Calculated properties

According to HSE06, Cs2KBi intermetallic in P63/mmc has a calculated Eg (direct) of 0.62 eV.
According to r2SCAN, WIrPt intermetallic in Pnma has a ΔHf of -0.22 eV atom⁻¹.
At the r2SCAN level, TiWB2O8 in I-4m2 shows a crystal density of 6.26 g/cm^3, a signed distance to the hull of all other phases (positive above) of 40 meV atom⁻¹ and a cohesion energy of 6.60 eV atom⁻¹.
At the r2SCAN+rVV10 level, the strontium silver germanide SrAgGe in P63/mmc shows a cell volume per atom of 25.2 A^3/atom.
At the PBE level, TcBe2 intermetallic in Fd-3m shows a crystal density of 6.58 g/cm^3, a signed distance to the hull of all other phases (positive above) of 8 meV atom⁻¹, a cohesion energy of 5.17 eV atom⁻¹ and a total density of states (TDOS) at EF of 0.44 per eV per atom.
According to at 0 K, r2SCAN, NaLuTi2O6 in Pmn21 has a max. clamped EO coefficient rij of 37.23 pm/V, a n³r^S/ε in the optimum orientation (ε ∥ applied field) of 9.87 pm/V and a maximum clamped electro-optic figure of merit n³r of 450.0 pm/V.
According to r2SCAN, Cu2SeS in P3m1 has a cell volume per atom of 19.4 A^3/atom.
At the r2SCAN+rVV10 level, the sodium aluminum selenide NaAlSe2 in I4/mcm shows a mean refractive index change per unit pressure of 23.16 10⁻³ per GPa, a maximum stress-optic constant C of 27.84 per TPa, a maximum acousto-optic figure of merit M2 for longitudinal waves of 27.8 10⁻¹⁵ s³/kg and a largest Brillouin scattering figure of merit n⁷p²/ρv of 729 10⁻⁹ m² s/kg.
According to r2SCAN, Na2CaGeO4 in P213 has a calculated Eg (direct) of 3.60 eV.
At the r2SCAN+rVV10 level, LiIr2Zn2 in R-3m shows an integrated solar absorptance A_sol of an optically flat surface of 40 %, an intermediate-to-maximum principal plasma frequency ratio of 1 and an average C_abs/V of a small sphere in water (λ = 400–700 nm) of 10.3 μm² per μm³.
According to r2SCAN+rVV10, Na3PaTe4 in I-43m has a ΔHf of -0.90 eV atom⁻¹.
According to r2SCAN, the tantalum niobium indium carbide TaNb2InC2 in R3m has a cell volume per atom of 14.1 A^3/atom.
At the r2SCAN+rVV10 level, CsAsOF4 in P21/c shows a calculated energy band gap of 5.05 eV.
According to r2SCAN, Ba2IrSiC6 in P-6m2 has a crystal density of 5.84 g/cm^3, a signed distance to the hull of all other phases (positive above) of 34 meV atom⁻¹, a cohesion energy of 6.47 eV atom⁻¹ and a total density of states (TDOS) at EF of 0.31 per eV per atom.
According to r2SCAN, Dy2NiAs2 in P63/mmc has a ΔHf of -1.43 eV atom⁻¹.
According to r2SCAN, the sodium vanadium molybdenum oxide NaVMoO6 in Pc has a cell volume per atom of 12.2 A^3/atom.
At the r2SCAN level, RbNa2O(OH) in I4mm shows a highest piezoelectric coupling k² for thickness-longitudinal vibration of 6.7 %, a maximum longitudinal piezoelectric strain coefficient of 15.6 pC/N, a highest longitudinal piezoelectric stress constant of 0.55 C/m2, a g33,max of 169.0 mV m/N, a hydrostatic piezoelectric coefficient dh of 10.6 pC/N and a maximum shear piezoelectric coefficient of 34.8 pC/N.
At the r2SCAN level, the barium platinum nitride BaPtN in Cmcm (remark: the magnetic order is undecided) shows a magnetic moment of 0.07 μ_B/atom.
According to HSE06, the rubidium niobium sulfide RbNbS3 in Cmc21 has a calculated energy band gap of 0.91 eV.
According to r2SCAN, Ta6Cu4Ga3 in P212121 has a degree of current spin polarization (negative when minority-spin dominated) of 0.0 %, a minimum directional plasma frequency of 1.16 eV, a maximum directional plasma frequency ωp,max of 1.50 eV, a product of bulk resistivity and electron mean free path of 43.3 10⁻¹⁶ Ω m², a ρ × λ (best axis) of 34.6 10⁻¹⁶ Ω m² and a resistivity × electron MFP, worst axis of 52.1 10⁻¹⁶ Ω m².
At the r2SCAN+rVV10 level, the niobium silver sulfide NbAg4S2 in P321 shows a magnetic moment of 0.00 μ_B/atom.
In experiments on AlN (P63mc), the volume is 10.43 Å³/atom (diffraction). At the HSE06 level, layered hexagonal AlN in P63/mmc shows a cell volume per atom of 9.7 A^3/atom.
According to HSE06, molybdomenite (PbSeO3) has a magnetic moment of 0.00 μ_B/atom.
According to r2SCAN, MgTi2CN2 in P63/mmc has a shear elastic modulus of 135.9 GPa and a Young's modulus E of 340 GPa.
At the PBEsol level, the calcium zinc nitride CaZnN in P4/nmm shows a cell volume per atom of 15.2 A^3/atom.
At the r2SCAN level, TiRh in P4/mmm (remark: the magnetic order is undecided) shows a magnetic moment of 0.00 μ_B/atom.
According to r2SCAN, the mercury hafnium fluoride HgHfF6 in I4/m (remark: without LO-TO splitting) has an ω_max(Γ) of 642 cm⁻¹.
At the r2SCAN level, NaSrHg2 intermetallic in P4/mmm shows a cell volume per atom of 27.9 A^3/atom.
At the r2SCAN level, the cesium lanthanum fluoride Cs3LaF6 in R-3 shows a magnetic moment of 0.00 μ_B/atom.
At the r2SCAN, of the electrons alone, at long wavelengths level, K2TeS2 in Imm2 shows a Δn of 0.816 and an index of refraction (n) of 2.250.
At the r2SCAN+rVV10 level, CsGaI4 in I41/a shows a magnetic moment of 0.00 μ_B/atom.
According to r2SCAN, Ca3BC2H in P4/mmm has a cell volume per atom of 15.3 A^3/atom.